ordered In<sub>0.5</sub>Al<sub>0.5</sub>O [R3m], pressurized to 4.5 GPa
functional: DFT-PBE
calculated band gap: 0.00 eV

Ba<sub>2</sub>ZrTiO<sub>6</sub> [Fm-3m]
functional: TPSS
calculated band gap: 2.45 eV
experimental value: Ba2ZrTiO6 (alloy, Pm-3m): band gap = 3.3 eV (diffuse reflectance)

PdSe2 [Pa-3], started as Pbca
functional: r2SCAN+rVV10
calculated band gap: 0.00 eV
experimental value: PdSe2 (layered pentagonal, Pbca): band gap = 0.5 eV (optical transmission and reflection)

ScGaAlN<sub>3</sub> [P3m1]
functional: DFT (LDA)
calculated band gap: 1.26 eV

HfZr6TiN8 [P2/m], +1.5% uniaxial strain along [010]
functional: DFT (r2SCAN)
calculated band gap: 0.00 eV

Sb<sub>2</sub>Se<sub>2</sub>Te, two-dimensional crystal
functional: DFT (r2SCAN)
calculated band gap: 1.03 eV

ordered Ge<sub>0.125</sub>Si<sub>0.875</sub> [Pmm2], pressurized to 4 GPa
functional: rSCAN
calculated band gap: 0.65 eV

CaCl<sub>2</sub>, two-dimensional crystal, uniaxially strained in-plane by +3%, normal to a shortest lattice vector
functional: r2SCAN+D3(BJ)
calculated band gap: 6.41 eV

ScInO<sub>3</sub> [R32]
functional: DFT-PBE
calculated band gap: 2.82 eV

alpha-TeO2 [P41212], -1.5% biaxial strain in the (100) plane
functional: DFT-PBE
calculated band gap: 2.79 eV
experimental value: unstrained TeO2 (α, P41212): optical gap = 3.75 eV

rutile SnO2 [P42/mnm], +0.75% uniaxial strain along [001]
functional: HSE06@PBE
calculated band gap: 2.29 eV
experimental value: unstrained SnO2 (tetragonal, P42/mnm): band gap = 3.6 eV

GeBi3SbTe7 [P3m1], +1.2% biaxial strain in the (0001) plane
functional: HSE06@PBE
calculated band gap: 0.71 eV

In<sub>5</sub>SbSe<sub>9</sub>, two-dimensional crystal
functional: HSE06@PBE
calculated band gap: 0.84 eV

Sb<sub>2</sub>S<sub>3</sub>, two-dimensional crystal
functional: hybrid DFT (HSE06)
calculated band gap: 1.13 eV

δ-Ni<sub>5</sub>Ga<sub>3</sub>, +2% [001] uniaxial strain
functional: DFT (r2SCAN)
calculated band gap: 0.00 eV

In<sub>2</sub>GaSb<sub>3</sub> [Imm2], +1.2% [100] uniaxial strain
functional: hybrid DFT (HSE06)
calculated band gap: 0.40 eV